First-principles data

According to r2SCAN+U+rVV10, monoclinic Ti2SnO4 (space group C2/m) has an atomic volume of 12.9 A^3/atom.
According to DFT (r2SCAN), AgAlO2 (space group P31m) has an atomic volume of 15.0 A^3/atom. Experiment gives AgAlO2 (P63/mmc) a volume of 11.09 Å³/atom (diffraction).
At the r2SCAN+rVV10 level, tetragonal NiScAlS4 (space group P4122) shows an atomic volume of 18.6 A^3/atom.
According to r2SCAN+rVV10, triclinic Sc2SiTe5 (space group P-1) (no spin) has an atomic volume of 30.5 A^3/atom.
According to DFT (r2SCAN), monoclinic U2TiC2 (space group C2/m) has an atomic volume of 13.6 A^3/atom.
According to r2SCAN+rVV10, monoclinic Bi2CrS4 (space group P21/m) has an atomic volume of 22.6 A^3/atom.
According to DFT (r2SCAN), tetragonal In5Si2 (space group P4/mmm) has an atomic volume of 28.1 A^3/atom.
According to DFT (r2SCAN), Ba5CuC2O2 (space group C2/m) has an atomic volume of 26.6 A^3/atom.
At the DFT (r2SCAN) level, Al2HfN3 (space group P63/mmc) shows an atomic volume of 11.1 A^3/atom.
According to DFT (r2SCAN), CaCdO2 (space group P4/mmm) has an atomic volume of 13.3 A^3/atom.
According to DFT (r2SCAN), Ru3O4 (space group P2/m) has an atomic volume of 11.1 A^3/atom.
According to DFT (r2SCAN), trigonal Mg4HfN4 (space group P-3) has an atomic volume of 12.1 A^3/atom.
At the DFT (r2SCAN) level, Mn2WN3 (space group Cm) shows an atomic volume of 12.4 A^3/atom.
At the DFT (r2SCAN) level, tetragonal TlTi2O2 (space group I4/mmm) shows an atomic volume of 14.7 A^3/atom.
At the r2SCAN+rVV10 level, triclinic ZrTaV2Se6 (space group P1) shows an atomic volume of 21.2 A^3/atom.
According to DFT (r2SCAN), triclinic NaMoRe2O6 (space group P-1) has an atomic volume of 11.7 A^3/atom.